{"formula": "VCuCl2F", "sg": "C2/m", "case": "at 3 GPa", "xc": "PET-OMat-S (machine-learned potential)", "cell volume per atom [Å³/atom]": 17.8}
{"formula": "N7 Ti6 Zr1", "sg": "C2/m", "xc": "GFN1-xTB (tight binding)", "polycrystalline shear modulus in the Voigt-Reuss-Hill approximation [GPa]": 112.7, "VRH Young's modulus [GPa]": 290.7, "Hill-averaged Poisson ratio": 0.289, "polycrystalline longitudinal sound velocity [km s⁻¹]": 7.888, "polycrystalline shear wave velocity [km s⁻¹]": 4.294, "elastic Debye temperature θD [K]": 679.5}
{"formula": "Ba1 O6 Sr1 Ti2", "sg": "Amm2", "case": "under an applied pressure of 2 GPa", "xc": "rigid-ion Morse (force field)", "remark": "doubtful", "cell volume per atom [Å³/atom]": 12.3}
{"formula": "low clinoenstatite MgSiO₃", "xc": "PET-OMat-S (machine-learned potential)", "cell volume per atom [Å³/atom]": 10.8, "observed": "volume = 10.39 Å³/atom (diffraction)"}
{"formula": "PdNi3Ge4", "sg": "Pm", "case": "-2.25% uniaxial strain along [001]", "xc": "PBEsol", "length of lattice vector a [Å]": 5.445, "unit-cell parameter b [Å]": 3.510, "cell parameter along the c axis [Å]": 5.744, "crystal density [g/cm^3]": 8.668, "average nearest-neighbor distance ⟨dNN⟩ [Å]": 2.360, "minimum first-shell coordination distance d_min of Pd [Å]": 2.418}
{"formula": "paraelectric SbSI", "xc": "r2SCAN+rVV10", "remark": "doubtful", "mh* (harmonic average over directions) [mₑ]": 0.608}
{"formula": "Cd1 O2 Zn1", "sg": "P4mm", "case": "using the SnZnO₂ cell parameters", "xc": "LDA", "computed band gap [eV]": 0.00}
{"formula": "Cu5 Zn1", "sg": "P3̄m1", "case": "+2.4% biaxial strain parallel to (112̄0)", "xc": "PBEsol", "cell volume per atom [Å³/atom]": 12.0}
{"formula": "Cl2 Cs1 K1", "sg": "R3̄m", "case": "+0.5% biaxial strain parallel to (0001)", "xc": "PBEsol", "length of lattice vector a [Å]": 4.649, "cell parameter along the c axis [Å]": 22.84, "crystal density [g/cm^3]": 2.830, "average nearest-neighbor distance ⟨dNN⟩ [Å]": 3.237, "minimum first-shell coordination distance d_min of K [Å]": 3.180, "d_max from K to its first coordination shell [Å]": 3.180}
{"formula": "Ge1 N8 Si5", "sg": "Pm", "case": "-1% biaxial strain parallel to (010)", "xc": "GFN1-xTB (tight binding)", "computed smallest direct gap [eV]": 4.386}
{"formula": "Cu2 S1 Se1", "sg": "P6̄m2", "xc": "PBE", "heat of formation [eV per atom]": -0.04}
{"formula": "As2 Ga4 In1 Sb3", "sg": "R3m", "case": "+1% biaxial strain parallel to (0001)", "xc": "PBEsol", "cell volume per atom [Å³/atom]": 27.7}
{"formula": "Ge1 Hf1 O7 Sc2", "sg": "Cm", "case": "-1% biaxial strain parallel to (001)", "xc": "r²SCAN", "mh* (harmonic average over directions) [mₑ]": 3.314, "strain energy [meV atom⁻¹]": 2.179, "average in-plane stress (σxx + σyy)/2 (tensile > 0) [GPa]": -2.369}
{"formula": "HfTiV2O8", "sg": "Cm", "case": "+2.4% biaxial strain in the (010) plane, other dimensions held", "xc": "PBEsol", "magnetization M [μ_B/atom]": 0.17}
{"formula": "Ba2 O9 Sr1 Ti3", "sg": "Amm2", "xc": "rigid-ion Morse (force field)", "remark": "doubtful; without LO-TO splitting", "highest optical phonon frequency at Γ [cm⁻¹]": 694}
{"formula": "Ir1 Ni3 Ru4", "sg": "Fmm2", "case": "-2% biaxial strain parallel to (010)", "xc": "PET-OMat-S (machine-learned potential)", "cell volume per atom [Å³/atom]": 12.6}
{"formula": "Al1 F3", "sg": "Pm3̄m", "case": "optimized from Pm-3m input geometry", "xc": "PBE", "computed smallest direct gap [eV]": 8.236, "observed": "Al1 F3 (R-3c): band gap = 11.0 eV (approximate value)"}
{"formula": "Se1 Sn1", "case": "isolated sheet, in-plane εxx = εyy = +4.5%", "xc": "HSE06", "E_vac − E_CBM [eV]": 3.45}
{"formula": "Co2 Ni1 Pt1 Si4", "sg": "Pm", "xc": "PET-OMat-S (machine-learned potential)", "polycrystalline shear modulus in the Voigt-Reuss-Hill approximation [GPa]": 76.92, "VRH Young's modulus [GPa]": 201.8}
{"formula": "SnCdO2", "sg": "I4mm", "xc": "r²SCAN", "remark": "doubtful: it includes the strain energy of another functional's geometry", "energy difference ΔE with respect to the Cm arrangement having 100% dissimilar-atom pairs [meV atom⁻¹]": 13.84}
{"formula": "Ba2 O6 Sn1 Ti1", "sg": "Fm3̄m", "case": "under an applied pressure of 5 GPa", "xc": "r²SCAN", "length of lattice vector a [Å]": 8.057, "crystal density [g/cm^3]": 6.822, "average nearest-neighbor distance ⟨dNN⟩ [Å]": 2.153, "avg. NN distance at the Sn site (6 neighbors) [Å]": 2.061}
{"formula": "Cd1 K4 P2", "sg": "R3̄m", "case": "+1% [0001] uniaxial strain", "xc": "revPBE+D3(BJ)", "strain energy [meV atom⁻¹]": 0.362, "uniaxial stress (tension positive) [GPa]": 0.386}
{"formula": "Hf1 O6 Sr2 Ta1", "sg": "P4/mmm", "xc": "vdW-DF-cx", "electronic density of states near the Fermi level (within about 0.2 eV) [states/eV per atom]": 0.203}
{"formula": "Ge1 O4 Ti1", "sg": "Pmmm", "case": "-1% [100] uniaxial strain", "xc": "HSE06", "computed smallest direct gap [eV]": 3.027}